Simulation summary

Compound & Space group & System & Method & Remark & Calculated band-gap energy [eV] & expt. \\
\hline
rutile TiO2 & P42/mnm & - & HSEsol & - & 3.3 & band gap = 3.02 eV (rutile, indirect) \\
Ga5InSbAs5 & P3m1 & - & LDA & - & 0.0 & - \\
MgSrLi8B4O12 & P2/m & - & PBE+D3(BJ) & - & 4.6 & - \\
ZrS2 & P-3m1 & biaxial ε∥ = -1.5%, (0001) plane & HSE06@PBE & - & 1.5 & unstrained ZrS2 (C6, P-3m1): band gap = 1.68 eV (indirect) \\
LiSbO2 & Pmma & +1% biaxial strain in the (001) plane & LDA & doubtful: it relaxed to a cell whose proportions differ from the given one's by over 8% & 1.0 & - \\
ordered CdS0.6Se0.4 & R3m & [0001] axis strained uniaxially by +0.75% & PBEsol & - & 0.5 & - \\
Hf3ZrO8 & Cmmm & - & PBE0@PBE & - & 6.2 & - \\
β-NaS & - & biaxial ε∥ = +1%, (0001) plane & TPSS & - & 1.6 & - \\
KO3Cl phase II & R3m & - & HSE06@PBE & - & 6.7 & KO3Cl (P21/m): band gap = 8.0 eV (reflection and photoemission yield spectra) \\
SnHfSr2O6 & I4/m & [110] axis strained uniaxially by +1% & HSE06@PBE & - & 6.3 & - \\
BaLa2ZrO6 & P21/c & -2% uniaxial strain along [010] & PBE & - & 2.5 & - \\
In4CdAs4Se & R3m & - & PBE & - & 0.0 & - \\